First-principles data

Crystal; Space group; System; experiment; Method; Remark; Result
ordered In0.5Al1.5BAs3; P1; -; -; HSE06; -; "calculated widest DOS gap near the Fermi level EF 0.618 eV; calculated E_LUMO − E_HOMO 0.618 eV"
KNaPH (11-20) surface; P3m1; t_film = 9.9 Å; -; HSE06; -; E_surf 0.41 J/m2
SrAg2InGa (0 1 0) surface; Imm2; t_film = 4.5 Å; -; PBEsol; -; electron work function 3.61 eV
Zr2Ni2Ag; P4/mbm; -; -; PBEsol; -; DOS within ~0.4 eV of EF 0.753 states/eV per atom
ordered Mg0.5Zn1.5Rh; P2_1/m; -; -; SevenNet-0 (machine-learned potential); -; atomic volume 14.7 Å3/atom
Nb2WTiO8 (1 0 0) surface; Cmmm; t_film = 10.2 Å; -; PBEsol; -; DOS within ~0.2 eV of EF 0.451 states/eV per atom
CuInTe2; R3m; -; CuInTe2 (I-42d): volume 29.33 Å³/atom (diffraction); PET-MAD-S 1.6 (machine-learned potential); -; atomic volume 30.1 Å3/atom
RhPd3As8; R-3; platinum substituting for palladium, 1/6 substitution; -; PBEsol; -; DOS within ~0.4 eV of EF 0.311 states/eV per atom
ordered Sn0.5Si0.5STe; P2_1; -; -; r2SCAN+D3(BJ); doubtful: two programs disagree under rev-vdW-DF2; cell parameter along the c axis 7.424 Å
HfZr5GaBi2; Amm2; -; -; PET-OMAD-S (machine-learned potential); -; "G_VRH 45.80 GPa; Hill Young's modulus EH 119.3 GPa; max. Γ phonon freq. (computed cell) 264.4 cm⁻¹; energy of mixing ΔE_mix (reference states: Hf6GaBi2 and Zr6GaBi2, both in space group P-62m) -14.13 meV atom⁻¹; Poisson's ratio νH in the Hill approximation 0.303; polycrystalline longitudinal sound velocity 4.150 km/s"
MgZn5SSe5; Pm; -; -; HISS; -; "calculated widest DOS gap near the Fermi level EF 3.076 eV; calculated E_LUMO − E_HOMO 3.076 eV"
Cu2C3S3; P-1; rhenium substituting for sulfur (site 1 of 3), 1/12 substitution; -; LDA; doubtful: it includes the strain energy of another functional's geometry; substitution energy E_sub 4.04 eV